Simulation summary

| crystal | symmetry | case | functional | result | observed |
|---|---|---|---|---|---|
| GeBiSbSe4 | - | free-standing 2D crystal | HSE06@PBE | E_vac − E_VBM 5.67 eV | - |
| silver copper gallium sulfide AgCu2GaS4 | Pmn21, orthorhombic | -3% uniaxial deformation along [001], cell otherwise fixed | r2SCAN | reflectance (589 nm) 3.356 %; RI at 589 nm 1.184; extinction coefficient at 589 nm 0.361; RI at 193 nm 2.239; extinction coefficient at 193 nm 1.424 | - |
| InS | P63/mmc | at 4 GPa | r²SCAN+D3(BJ) | cell volume per atom 24.1 Å^3/atom | InS (Pnnm) at ambient pressure: volume 23.29 Å³/atom (diffraction) |
| BaPtSn intermetallic | P213, cubic | - | r2SCAN | cell volume per atom 30.4 Å^3/atom | - |